With DD-r²SCANH with spin-orbit coupling, we obtain for CaLa2S4 (I-42d) a calculated band gap Eg of 3.4 eV. Measurements on CaLa2S4 (Th3P4 type, I-43d) find a band gap of 2.7 eV (powder).

With HSE06, we obtain for PbSiO3 (P2/c) a calculated band gap Eg of 4.2 eV.

Calculations on Ga2Se2S (Cc) with HSE06 yield a calculated band gap Eg of 2.7 eV.

With DD-r²SCANH with spin-orbit coupling, we obtain for Li10Hf2MoN8 (P21/m) a calculated band gap Eg of 3.6 eV.

With HSE06, we obtain for ZnBe2Se3 (Imm2) a calculated band gap Eg of 3.4 eV.

With r²SCAN, we obtain for BeSnN2 (Pna2_1) a calculated band gap Eg of 1.8 eV.

Calculations on γ0-Li2MgSiO4 with DD-r²SCANH yield a calculated band gap Eg of 9.1 eV.

With DD-r²SCANH with spin-orbit coupling, we obtain for AgGaGeS4 (I-4) a calculated band gap Eg of 3.5 eV. In the lab, AgGaGeS4 (Fdd2) shows a band gap of 2.95 eV.

With GW (G₀W₀@r²SCAN), we obtain for Ba4ZnTiTa2O12 (P4/mmm) a calculated band gap Eg of 3.5 eV.

With HSE06, we obtain for CuPt-ordered Ga2AsP a calculated band gap Eg of 1.9 eV. Experiment gives Ga2AsP (alloy, F-43m) a band gap of 2.0 eV (300 K).

With r²SCAN+D4, we obtain for TeI2Br (C2/m) a calculated band gap Eg of 2.2 eV.

Calculations on CsTaF6 (R-3) with r²SCAN yield a calculated band gap Eg of 7.1 eV.

Calculations on KNa3Ra2 (P6_3/mmc) with r²SCAN yield a calculated band gap Eg of 0.0 eV.

With r²SCAN+rVV10, we obtain for Ta4O5 (Cmmm) a calculated band gap Eg of 0.0 eV.

With GW (G₀W₀@r²SCAN), we obtain for zinc-blende AlSb a calculated band gap Eg of 2.0 eV. In experiments on AlSb (F-43m), the band gap is 1.6 eV.

With HSE06, we obtain for Na2GeO3 (Cmc2_1) a calculated band gap Eg of 5.0 eV.

With HSE06 with spin-orbit coupling, we obtain for HgMo3Te2Se4 (P-6m2) a calculated band gap Eg of 1.0 eV.

With HSE06, we obtain for ScPtAs (F-43m) a calculated band gap Eg of 0.0 eV.

Calculations on BaBr2F (Cmce) with HSE06 yield a calculated band gap Eg of 3.2 eV.

With r²SCAN, we obtain for BeO (F-43m) a calculated band gap Eg of 7.8 eV. When BeO (wurtzite, P63mc) is measured, the band gap is 10.5 eV (approximate value).

With HSE06, we obtain for AlNCl4 (C2/m) a calculated band gap Eg of 4.3 eV.

Calculations on K3PdF5 (P4/mbm) with HSE06 yield a calculated band gap Eg of 4.7 eV.

Calculations on T2-MgAl2C2 with HSE06 yield a calculated band gap Eg of 2.5 eV.

Calculations on KSnGeH (R3m) with r²SCAN yield a calculated band gap Eg of 0.8 eV.

Calculations on MgBi (P4/nmm) with r²SCAN yield a calculated band gap Eg of 0.0 eV.

Calculations on CsMoO2(AsO4) (Fddd) with HSE06 yield a calculated band gap Eg of 4.2 eV.

Calculations on Li4Ca3Si4 (Immm) with r²SCAN+rVV10 yield a calculated band gap Eg of 0.0 eV.

With PBE, we obtain for Hf3CON (Imm2) a calculated band gap Eg of 0.0 eV.

With HSE06+D3, we obtain for RbNaTe (P6_3/mmc) a calculated band gap Eg of 2.7 eV.

With HSE06, we obtain for AlS (P-3m1) a calculated band gap Eg of 2.2 eV.

With r²SCAN, we obtain for LiBiPt2O4 (P4/nmm) a calculated band gap Eg of 0.5 eV.

Calculations on Sr3NbSb3O (Pnma) with HSE06 yield a calculated band gap Eg of 1.3 eV.